Formula; Symmetry; Case; Functional; Remark; Result; expt.
Ga2SnTe; I-42d; -; vdW-DF2; -; enthalpy of formation -0.2 eV per atom; -
PdAu2; Cmmm; -; PBEsol+DMFT; -; "max. long-lived d moment (PM state) 0.015 μ_B; max. d-shell μ_inst 0.619 μ_B; quasiparticle mass enhancement factor m*/mb 1.020"; -
BiAlCl6; R-3; -; r2SCAN; -; "elastic stiffness constant C33 64.42 GPa; elastic stiffness constant C44 30.17 GPa; Poisson's ratio (Hill) 0.228; longitudinal sound velocity vl (polycrystalline) 3.911 km s⁻¹; vt (polycrystal) 2.320 km s⁻¹; θD from elastic constants 263.4 K"; -
chromium hexafluoride (CrF6); R-3; +0.75% biaxial strain in the (11-20) plane; HSE06; -; theoretical electronic band gap 3.4 eV; -
C6H4INO; P21; -; r2SCAN+D3(BJ); -; theoretical direct band gap 0.789 eV; -
Fe6Ga2N; Fm-3m; -; PBEsol; doubtful: the cell is unstable against strain in DFT; "VRH shear modulus G 77.34 GPa; Young's modulus (Voigt–Reuss–Hill average) 209.0 GPa; elastic stiffness constant C11 291.4 GPa; elastic stiffness constant C12 205.7 GPa; elastic stiffness constant C44 114.7 GPa; Poisson's ratio (Hill) 0.351"; -
NaMnVF6; P312; -; HSE06; -; theoretical electronic band gap 3.5 eV; -
hcp Ga; P63/mmc; -; r2SCAN; -; theoretical electronic band gap 0.0 eV; Ga (Cmce): band gap = 0 eV (a metal, no gap)
Tl3SeO4F; I4/mcm; -1.2% uniaxial strain along [001]; HSE06@PBE; -; theoretical electronic band gap 4.1 eV; -
NiAs-type magnesium telluride; P6_3/mmc; +1% uniaxial strain along [11-20]; MN12-L; -; conduction-band effective mass 0.33 mₑ; -
Pt6Mn5Cu; C2/m; -; r2SCAN; not the ground state; "DOS near EF (about ±0.4 eV) 0.449 states/eV per atom; spin polarisation near the Fermi level -17.73 %; largest local spin magnetic moment μ_spin 4.148 μ_B"; -
HfZr4C4O; I4/mmm; -; PBEsol; -; enthalpy of formation -1.3 eV per atom; -
CsTiSe2; C2/c; -1% biaxial strain in the (100) plane; WC; -; theoretical electronic band gap 0.4 eV; -
La2Cu2AlInGa4; Pmm2; +0.75% biaxial strain in the (100) plane; WC+SOC; -; DOS near EF (about ±0.2 eV) 0.292 states/eV per atom; -
Pb4MgSe3Te2; R-3m; -; LDA; -; conduction-band effective mass 0.19 mₑ; -
FeCo4Pt; P6/mmm; -; PET-OMat-S (machine-learned potential); -; "VRH shear modulus G 73.36 GPa; Young's modulus (Voigt–Reuss–Hill average) 193.8 GPa; elastic stiffness constant C11 321.5 GPa; elastic stiffness constant C12 139.2 GPa; elastic stiffness constant C13 90.73 GPa; elastic stiffness constant C33 339.2 GPa"; -
Cd4SnSiO8; P2/m; -; HSE06; -; "unit cell dimension a 5.534 Å; lattice parameter b 3.073 Å; unit-cell edge length c 9.780 Å; density 7.239 g/cm3; average distance from each atom to its closest neighbor 2.032 Å; conventional unit cell angle β 92.23 degrees"; -
Pr2CoCrO6; R-3; -; HSE06; -; magnetic moment 0.7 μB per atom; -
SnPtS3Se; Pm; -; r2SCAN+rVV10; -; "E_onset (α = 10 μm⁻¹) 1.680 eV; optical reflectivity at a wavelength of 589 nm 37.27 %; 589 nm refractive index 3.975; 589 nm extinction coefficient 0.772; 193 nm refractive index 2.107; 193 nm extinction coefficient 1.897"; -
PtCu6Al; P-6m2; on the lattice of PtCu6In; PBEsol; doubtful; DOS near EF (about ±0.2 eV) 0.355 states/eV per atom; -
mercuric bromide (HgBr2); Cmc2_1; at 3 GPa; HSE06@PBE; -; theoretical direct band gap 2.589 eV; HgBr2 (Cmc21) at ambient pressure: band gap = 3.5 eV (end member of Hg(Br,I)2 series)
Ti2Co3Mg2; R3m; -; EAM (force field); doubtful: it relaxed to a cell whose proportions differ from the given one's by over 8%; average volume per atom 16 A^3/atom; -
Y5OSe4; I4/m; -; HSE06; -; theoretical electronic band gap 0.0 eV; -
Ti3Nb3Au2; R32; -; r2SCAN; -; enthalpy of formation -0.3 eV per atom; -
MoPt2; Immm; at 8 GPa; PBEsol; -; average volume per atom 14 A^3/atom; MoPt2 (Immm) at ambient pressure: volume = 14.77 Å³/atom (diffraction)
Ca3CePd4; P4/mmm; -; MACE-MPA-0 (machine-learned potential); -; bulk elastic modulus 57 GPa; -
Ba4Sn2Bi5; P2/m; -; PET-OMat-S (machine-learned potential); -; average volume per atom 39 A^3/atom; -
PbGeSi4N8; Pm; -; PBEsol; doubtful; hole conductivity effective mass (directional harmonic mean) 1.702 mₑ; -
VNi; Pm-3m; -; r2SCAN; -; magnetic moment 1.2 μB per atom; -
ordered GaSb0.25As0.75; Cm; +3% uniaxial strain along [001], other dimensions held; r2SCAN; -; "strain energy 8.195 meV atom⁻¹; uniaxial stress (+ tensile, − compressive) 3.480 GPa"; -
CuIn3Bi3; Fmm2; -; HSE06; -; theoretical electronic band gap 0.0 eV; -
Mn2CoGe; P4/mmm; -3% biaxial strain in the (001) plane; HSE12; doubtful: it relaxed to a cell whose proportions differ from the given one's by over 8%; average volume per atom 15 A^3/atom; -